compound; space group; system; theory; remark; result; experimental value
tetragonal NdMg; #123; +1% biaxial strain parallel to (001); r2SCAN; -; calculated bandgap 0.0 eV; -
Ba3SrO2I4; Cm; -; PBE; -; conduction-band effective mass 0.59 m0; -
Ba2MgCl4I2; I4/mmm; -; LDA; -; calculated minimum direct band gap 3.373 eV; -
orthorhombic SnO; #31; uniaxially strained by +1% along [001], zero transverse strain; PET-OMat-S+D3(BJ) (machine-learned potential); -; "energy difference ΔE with respect to the unstrained lattice 0.037 meV atom⁻¹; axial stress under uniaxial loading (tensile positive) 0.093 GPa"; -
NbMoSn2S8; Pmm2; +2.25% biaxial strain in the (010) plane; PBE+D3(BJ); -; "density of electronic states g(E) within roughly 0.4 eV on either side of the Fermi level 0.436 states/eV per atom; energy difference ΔE with respect to the unstrained lattice 8.715 meV atom⁻¹; half-trace of the in-plane stress tensor (compression negative) 3.034 GPa"; -
trigonal Zn₅CdS₆; #156; +3% biaxial strain parallel to (0001); GLLB-SC; -; harmonic average of the effective mass of holes over crystal directions 0.540 m0; -
Ni4SiGe3; Pm; at 6 GPa; SCAN; -; density of electronic states g(E) within roughly 0.2 eV on either side of the Fermi level 0.262 states/eV per atom; -
enargite Cu₃AsS₄; -; -; HSE06; -; calculated minimum direct band gap 0.683 eV; smallest direct gap 1.44 eV (optical and photocurrent spectra)
ReWNbS₆; -; sheet; PBE; -; conduction-band effective mass 1.02 m0; -
tetragonal Sn₅CaBa₄O₁₅; #123; -; MACE-MPA-0 (machine-learned potential); -; "C44 75.62 GPa; VRH Poisson's ratio 0.251; longitudinal acoustic velocity (polycrystalline average) 6.116 km s⁻¹; shear sound speed (polycrystalline) 3.527 km s⁻¹; Debye temperature (elastic) 479.2 K"; -
trigonal ordered Si₀.₅Ge₀.₅; #156; -; PET-MAD-S 1.6 (machine-learned potential); -; V/N 21 Å³/atom; -
rhombohedral TaTiB₂; #166; with the lattice vectors of TiTaC₂; PBE; -; "basal-plane resistivity scaling figure of merit (ρ_0λ) 8.550 10⁻¹⁶ Ω m²; c-axis resistivity–mean free path product 8.419 10⁻¹⁶ Ω m²"; -
tetragonal RuSrO₃; #123; -; MACE-MPA-0 (machine-learned potential); -; formation energy -1.9 eV atom⁻¹; -
tetragonal TiZrHf₂O₈; #111; -; PET-OMAD-S (machine-learned potential); -; V/N 11 Å³/atom; -
cubic SnSrO₃; #221; at 2.5 GPa; MS2; doubtful; harmonic average of the effective mass of holes over crystal directions 1.025 m0; -
Li2BiNbO6; R-3; -; PBE; -; Debye temperature (elastic) 518.7 K; -
monoclinic In₃As₂Sb; #8; Cm ordered phase, 44% dissimilar pairs; PET-OMAD-S (machine-learned potential); -; ΔE relative to the Cm ordered structure (50% unlike pairs) 4.244 meV atom⁻¹; -
δ-MoN; #186; -; PW91; -; density of electronic states g(E) within roughly 0.4 eV on either side of the Fermi level 0.404 states/eV per atom; -
tetragonal TiPbO₃; #99; -; PBEsol; -; harmonic average of the effective mass of holes over crystal directions 0.469 m0; -
alpha-GeTe; #160; +1.6% biaxial strain parallel to (112̄0); PBEsol; -; strain perpendicular to the (112̄0) plane -0.694 %; -
KF; Fm-3m; -; PBEsol; -; "density ρ 2.593 g cm⁻³; ⟨d_NN⟩ 2.650 Å; a 5.299 Å; F-site bond length averaged over the 6 nearest neighbours 2.650 Å"; density 2.48 g/cm³ (carobbiite), a = 5.33 Å
rhombohedral OsLiO₃; #167; -; PBEsol; -; density of electronic states g(E) within roughly 0.2 eV on either side of the Fermi level 0.534 states/eV per atom; -
PtPd2NiSi4; P4mm; -3.6% biaxial strain in the (001) plane, other dimensions held; MACE-MPA-0 (machine-learned potential); -; "energy difference ΔE with respect to the unstrained lattice 44.71 meV atom⁻¹; half-trace of the in-plane stress tensor (compression negative) -16.22 GPa"; -
orthorhombic Al₂NiCo; #26; -; PBEsol; -; calculated bandgap 0.0 eV; -
monoclinic PtTi₃Si₄; #6; -; r2SCAN; doubtful: it includes the strain energy of another functional's geometry; formation energy -0.6 eV atom⁻¹; -
rutile SnO₂; #136; +1% biaxial strain parallel to (001); PBE+D3; -; wavenumber of the lowest-lying optical phonon at the Brillouin zone centre (negative if imaginary) 93.22 1/cm; -
cubic CuAg₃I₄; #215; +1.6% biaxial strain parallel to (110); MACE-MPA-0 (machine-learned potential); -; V/N 35 Å³/atom; -
4H-Au; -; -; PBEsol; doubtful; Fermi-surface average of v_F 12.26 10⁵ m/s; -
rhombohedral ordered InSb₀.₈As₀.₂; #160; -1.5% [0001] uniaxial strain; PET-OMat-S (machine-learned potential); -; "energy difference ΔE with respect to the unstrained lattice 1.697 meV atom⁻¹; axial stress under uniaxial loading (tensile positive) -1.005 GPa"; -
rhombohedral NbVLi₂O₆; #146; -; PBEsol0; -; calculated minimum direct band gap 4.877 eV; -
cubic MnZn₃O₄; #221; -; PBEsol; -; V/N 10 Å³/atom; -
tetragonal HfBaO₂S; #123; at 3 GPa; GW (G0W0 from PBEsol); -; calculated minimum direct band gap 3.646 eV; -